First-principles data

MnCo$_3$ [P$\bar{6}$m2], (11$\bar{2}$0) face, 6.1 Å film | DFT-PBEsol (remark: doubtful: the cells may differ in a second way, such as a distortion that only some of them made, so their differences needn't come from the stated change) | largest atomic spin magnetic moment 3.853 Bohr magnetons
Fe$_7$Co$_2$ [P$\bar{3}$m1], (10$\bar{1}$0) face, 13.7 Å film | DFT-PBEsol | largest atomic spin magnetic moment 2.820 Bohr magnetons
Rb$_2$CoI$_4$ [P2$_1$/m] | DFT (LDA) | largest atomic spin magnetic moment 2.346 Bohr magnetons
HfMnO4 [P2/c] | r2SCAN+rVV10 (remark: not the ground state) | largest atomic spin magnetic moment 2.566 Bohr magnetons
Np$_2$Se$_5$ [P4$_2$/nmc], (001) face, 5.2 Å film | DFT-r2SCAN (remark: doubtful: the k-mesh, or the interpolation on it, may be too coarse) | largest atomic spin magnetic moment 3.719 Bohr magnetons
silicon monophosphide [P$\bar{3}$m1], V$_{P}^{×}$ center, 36-atom cell | r2SCAN+D3(BJ) | largest atomic spin magnetic moment 0.105 Bohr magnetons
Te$_6$Se$_{17}$IO$_6$ [P1] | PBEsol+D3(BJ) (remark: doubtful: the moment doesn't fit the electron count, so bands are partly filled on this k-mesh) | largest atomic spin magnetic moment 0.114 Bohr magnetons
Mn$_3$WO$_6$ [R3] | optB86b-vdW | largest atomic spin magnetic moment 4.307 Bohr magnetons [experiment: ordered moment = 4.4 μB (Ni3TeO6-type, for Mn, 5 K, neutron powder diffraction)]
silver indium ditelluride [I$\bar{4}$2d], Co$_{Ag}$ center, 1 in 8 | r2SCAN+rVV10 | largest atomic spin magnetic moment 1.984 Bohr magnetons
U2N2Te [I4/mmm] | HISS | largest atomic spin magnetic moment 1.565 Bohr magnetons
V$_3$GaO$_8$ [Cm] | DFT (LDA) (remark: doubtful: the moment doesn't fit the electron count, so bands are partly filled on this k-mesh) | largest atomic spin magnetic moment 0.783 Bohr magnetons
triclinic bismuth orthotantalate, Nb$_{Bi}$ center (site 1 of 2), 1 in 4 | DFT-PBEsol (remark: doubtful: differences from other cells or methods may come from unequal k-meshes, smearings or other settings) | largest atomic spin magnetic moment 0.761 Bohr magnetons
Na$_2$Te$_3$Mo$_3$O$_{16}$ [C2], Li$_{i}^{×}$ center, 24-atom cell | DFT-HSE06 (remark: doubtful: the result may have an error that comes from the set-up or the analysis) | largest atomic spin magnetic moment 0.454 Bohr magnetons
potassium hexabromoosmate(IV) [C2/m], (110) face, 11.7 Å film | DFT-r2SCAN | largest atomic spin magnetic moment 1.402 Bohr magnetons
RuCuAl [F-43m], Rh substituting for Ru, 1 in 8 | DFT-r2SCAN | largest atomic spin magnetic moment 0.129 Bohr magnetons
LaFeF6 [Fm-3m], (001) surface, 4.3 Å film | DFT-r2SCAN | largest atomic spin magnetic moment 4.047 Bohr magnetons